DFT results

PBEsol gives LiGaTaP3 (No. 40) a density of states within about 0.4 eV of the Fermi level of 0.310 states/eV per atom.
PBE0 predicts that InScO3 (R3c) has a calculated smallest direct gap of 5.151 eV.
WC predicts that europium(II) telluride (No. 225) (remark: doubtful) has a density of states within about 0.2 eV of the Fermi level of 0.068 states/eV per atom and a spin polarisation near the Fermi level of 93.46 %.
HSE06 predicts that MgZn2O3 (No. 156) has a calculated smallest direct gap of 2.966 eV. In the lab, MgZn2O3 (alloy, P63mc) shows a band gap of 3.99 eV (film, optical transmission).
PBEsol predicts that bismuth oxytelluride (No. 139) has an elastic constant C33 of 104.2 GPa and an elastic constant C44 of 33.20 GPa.
HSE06@PBE gives Ga2TeSe (P63mc) a calculated band gap of 1.1 eV. In the lab, GaTe0.5Se0.5 (alloy, monoclinic, C2/m) shows a band gap of 1.8 eV (nanostructure, photoluminescence).
SCAN predicts that HfSi5C6 (P3m1) has a calculated band gap of 1.4 eV.
PBEsol predicts that Ge5Si3 (P3m1) (+2.4% uniaxial strain along [1-100]) has a volume of 22 Å³/atom.
PBE gives RbW2O6 (No. 225) a density of states within about 0.2 eV of the Fermi level of 0.151 states/eV per atom.
WC gives Co5AuSn2 (No. 38) a magnetic moment of 0.6 μB/atom.
HSE06 gives LaAs2FeO6 (R3) (on the lattice of LaSb2FeO6) a magnetic moment of 0.5 μB/atom.
PBE predicts that a freestanding sheet of stannic oxide has a mean distance to the nearest neighbour of 2.115 Å, a height between the outermost atoms of 2.017 Å, a lattice constant a of 3.219 Å and a mean distance from the O site to its 3 nearest neighbours of 2.115 Å.